[PET-OMat-S (machine-learned potential)] cubic Zn₄Mn (Im3̄m, No. 229), uniaxial strain ∥ [001]: +2% (remark: not the ground state): cell volume per atom = 19.2 Å3/atom
[PBEsol] trigonal InCuO₂ (P3m1, No. 156): cell volume per atom = 13.6 Å3/atom; vs experimental value: InCuO2 (R-3m): volume 13.60 Å³/atom (diffraction)
[SCAN] chalcopyrite MgSiP2 (I-42d), -1.6% uniaxial strain along [001]: cell volume per atom = 20.6 Å3/atom; vs experimental value: unstrained MgSiP2 (I-42d): volume 20.65 Å³/atom (diffraction)
[MACE-MPA-0 (machine-learned potential)] monoclinic Y₂GeSiO₇ (Cm, No. 8), uniaxial strain ∥ [001]: -1.5%: cell volume per atom = 13.9 Å3/atom